wurtzite InN (space group P63mc), at 3 GPa; DFT-PBEsol; elastic constant C$_{44}$ 47.18 GPa; Hill-averaged Poisson ratio 0.342; isotropic aggregate V$_P$ 5.572 km s⁻¹; speed of sound (shear waves, polycrystal) 2.731 km s⁻¹; θ$_D$ from the mean sound velocity 369.6 K; vs lab value: InN (P63mc): C44 55 GPa (film, grazing-incidence inelastic x-ray scattering); InN (wurtzite, P63mc) at ambient pressure: Debye temperature 660 K (calorimetric, calorimetry)
t-lanthanum vanadate; PET-OMAD-S (machine-learned potential); elastic constant C$_{44}$ 20.09 GPa; highest Γ-point phonon frequency of the simulation cell 842.2 cm⁻¹; Hill-averaged Poisson ratio 0.286; isotropic aggregate V$_P$ 4.696 km s⁻¹; speed of sound (shear waves, polycrystal) 2.571 km s⁻¹; θ$_D$ from the mean sound velocity 342.6 K
PtRb$_2$Si$_2$ (space group No. 164); DFT-PBEsol; elastic constant C$_{44}$ 0.52 GPa; Hill-averaged Poisson ratio 0.332
3R-copper indium oxide; PET-OMAD-S (machine-learned potential); elastic constant C$_{44}$ 13.15 GPa; Hill-averaged Poisson ratio 0.385; isotropic aggregate V$_P$ 5.246 km s⁻¹; speed of sound (shear waves, polycrystal) 2.268 km s⁻¹; θ$_D$ from the mean sound velocity 319.1 K
GaSrSiH (space group No. 156), ε$_{biax}$ = +2% in the (0001) plane; DFT-PBEsol; elastic constant C$_{44}$ 43.38 GPa; strain-induced change in total energy 7.315 meV/atom; Hill-averaged Poisson ratio 0.158; isotropic aggregate V$_P$ 5.012 km s⁻¹; speed of sound (shear waves, polycrystal) 3.194 km s⁻¹; θ$_D$ from the mean sound velocity 395.6 K
Mo$_2$Ti (space group No. 139); PET-OMAD-S (machine-learned potential); elastic constant C$_{44}$ 53.31 GPa; Hill-averaged Poisson ratio 0.347; isotropic aggregate V$_P$ 5.667 km s⁻¹; speed of sound (shear waves, polycrystal) 2.744 km s⁻¹; θ$_D$ from the mean sound velocity 369.5 K
MoSi$_3$C$_4$ (space group No. 156); PET-OMAD-S (machine-learned potential); elastic constant C$_{44}$ 83.11 GPa; Hill-averaged Poisson ratio 0.273; isotropic aggregate V$_P$ 9.171 km s⁻¹; speed of sound (shear waves, polycrystal) 5.123 km s⁻¹; θ$_D$ from the mean sound velocity 765.7 K
Zr$_3$HfN$_4$ (space group No. 123); SevenNet-0 (machine-learned potential); elastic constant C$_{44}$ 75.72 GPa; Hill-averaged Poisson ratio 0.334; isotropic aggregate V$_P$ 6.789 km s⁻¹; speed of sound (shear waves, polycrystal) 3.391 km s⁻¹; θ$_D$ from the mean sound velocity 492.8 K
PbCuLi$_2$ (space group No. 216); DFT-PBEsol; elastic constant C$_{44}$ 47.98 GPa; Hill-averaged Poisson ratio 0.265; isotropic aggregate V$_P$ 3.468 km s⁻¹; speed of sound (shear waves, polycrystal) 1.961 km s⁻¹; θ$_D$ from the mean sound velocity 257.6 K
B2 NiAl (space group Pm-3m), at 2.5 GPa; DFT-PBEsol; elastic constant C$_{44}$ 135.0 GPa; Hill-averaged Poisson ratio 0.307; isotropic aggregate V$_P$ 6.905 km s⁻¹; speed of sound (shear waves, polycrystal) 3.640 km s⁻¹; θ$_D$ from the mean sound velocity 535.9 K; vs lab value: NiAl (B2, Pm-3m) at ambient pressure: C44 112 GPa (single crystal, 298 K); NiAl (Pm-3m) at ambient pressure: Poisson's ratio 0.307
Al$_2$InNAs$_2$ (space group No. 119); PET-OMat-S+D3(BJ) (machine-learned potential); elastic constant C$_{44}$ 38.89 GPa; Hill-averaged Poisson ratio 0.324; empirically predicted hardness H$_V$ 5.201 GPa; isotropic aggregate V$_P$ 5.230 km s⁻¹; speed of sound (shear waves, polycrystal) 2.668 km s⁻¹; θ$_D$ from the mean sound velocity 333.4 K
fcc platinum; DFT-PBE; elastic constant C$_{44}$ 63.99 GPa; directionally averaged bare plasma frequency 8.488 eV; orientationally averaged ρλ figure of merit 3.587 10⁻¹⁶ Ω m²; Hill-averaged Poisson ratio 0.398; isotropic aggregate V$_P$ 3.950 km s⁻¹; speed of sound (shear waves, polycrystal) 1.629 km s⁻¹; vs lab value: C44 76.5 GPa (single crystal, 300 K), plasma energy 5.1 eV, Poisson's ratio 0.377, longitudinal speed of sound 3.96 km/s (polycrystal, 293 K), transverse speed of sound 1730 m/s (293 K)
B1 lutetium monosulfide; DFT-PBEsol; elastic constant C$_{44}$ 22.51 GPa; directionally averaged bare plasma frequency 7.418 eV; orientationally averaged ρλ figure of merit 9.171 10⁻¹⁶ Ω m²; Hill-averaged Poisson ratio 0.306; isotropic aggregate V$_P$ 4.429 km s⁻¹; speed of sound (shear waves, polycrystal) 2.344 km s⁻¹
RuZr$_2$N (space group No. 194); PET-MAD-S 1.6 (machine-learned potential); elastic constant C$_{44}$ 59.16 GPa; Hill-averaged Poisson ratio 0.306; isotropic aggregate V$_P$ 6.150 km s⁻¹; speed of sound (shear waves, polycrystal) 3.251 km s⁻¹; θ$_D$ from the mean sound velocity 436.4 K
rock salt strontium telluride; DFT-PBEsol; elastic constant C$_{44}$ 14.88 GPa; Hill-averaged Poisson ratio 0.246; isotropic aggregate V$_P$ 3.629 km s⁻¹; speed of sound (shear waves, polycrystal) 2.105 km s⁻¹; θ$_D$ from the mean sound velocity 210.8 K
MoRuTi$_2$ (space group No. 123); PET-OMAD-S (machine-learned potential); elastic constant C$_{44}$ 42.89 GPa; Hill-averaged Poisson ratio 0.362; isotropic aggregate V$_P$ 5.594 km s⁻¹; speed of sound (shear waves, polycrystal) 2.600 km s⁻¹; θ$_D$ from the mean sound velocity 356.0 K
ScInN2 (space group R3m); PET-OMat-S (machine-learned potential); elastic constant C$_{44}$ 37.01 GPa; Hill-averaged Poisson ratio 0.333; isotropic aggregate V$_P$ 6.129 km s⁻¹; speed of sound (shear waves, polycrystal) 3.064 km s⁻¹; θ$_D$ from the mean sound velocity 411.7 K
VTaN$_2$ (space group No. 187); PET-OMAD-S (machine-learned potential); elastic constant C$_{44}$ 197.5 GPa; Hill-averaged Poisson ratio 0.219; isotropic aggregate V$_P$ 7.293 km s⁻¹; speed of sound (shear waves, polycrystal) 4.375 km s⁻¹; θ$_D$ from the mean sound velocity 678.3 K
ferroelectric lithium tantalate (space group No. 161); DFT-PBEsol; elastic constant C$_{44}$ 97.43 GPa; Hill-averaged Poisson ratio 0.218; isotropic aggregate V$_P$ 5.836 km s⁻¹; speed of sound (shear waves, polycrystal) 3.504 km s⁻¹; θ$_D$ from the mean sound velocity 526.5 K; vs lab value: C44 96 GPa (single crystal, 298 K, constant field), Poisson's ratio 0.207 (trigonal, 298 K, Hill average of single-crystal elastic constants), longitudinal speed of sound 6.2 km/s (single crystal), transverse speed of sound 3.514 km/s (trigonal, 298 K, Hill average of measured adiabatic single-crystal elastic constants), Debye temperature 452 K (single crystal, diffraction)
cadmium metaphosphate (CdP$_2$O$_6$) (space group No. 162); PET-OMat-S (machine-learned potential); elastic constant C$_{44}$ 40.43 GPa; Hill-averaged Poisson ratio 0.287; isotropic aggregate V$_P$ 7.281 km s⁻¹; speed of sound (shear waves, polycrystal) 3.981 km s⁻¹; θ$_D$ from the mean sound velocity 611.5 K
fluorite-type scandium dihydride (space group No. 225); DFT-PBE; elastic constant C$_{44}$ 81.11 GPa; Hill-averaged Poisson ratio 0.227; isotropic aggregate V$_P$ 8.217 km s⁻¹; speed of sound (shear waves, polycrystal) 4.886 km s⁻¹; θ$_D$ from the mean sound velocity 774.4 K
Ti3HfCN3 (space group P4mm); GFN1-xTB (tight binding); elastic constant C$_{44}$ 107.0 GPa; Hill-averaged Poisson ratio 0.273; isotropic aggregate V$_P$ 6.930 km s⁻¹; speed of sound (shear waves, polycrystal) 3.873 km s⁻¹; θ$_D$ from the mean sound velocity 601.8 K
MoHfN$_2$ (space group No. 187); SevenNet-0 (machine-learned potential); elastic constant C$_{44}$ 61.38 GPa; Hill-averaged Poisson ratio 0.383; isotropic aggregate V$_P$ 6.979 km s⁻¹; speed of sound (shear waves, polycrystal) 3.035 km s⁻¹; θ$_D$ from the mean sound velocity 462.6 K
AlB2-type TiB2 (space group P6/mmm); DFT-PBEsol; elastic constant C$_{44}$ 274.6 GPa; highest Γ-point phonon frequency of the simulation cell 910.5 cm⁻¹; Hill-averaged Poisson ratio 0.119; isotropic aggregate V$_P$ 11.68 km s⁻¹; speed of sound (shear waves, polycrystal) 7.683 km s⁻¹; θ$_D$ from the mean sound velocity 1233 K; vs lab value: C44 250 GPa (hexagonal, single crystal, 298 K), Poisson's ratio 0.11 (298 K), longitudinal speed of sound 11.3 km/s (ceramic, ultrasonic velocity), transverse speed of sound 7300 m/s (ceramic, about 1% porous, ultrasonic), Debye temperature 842 K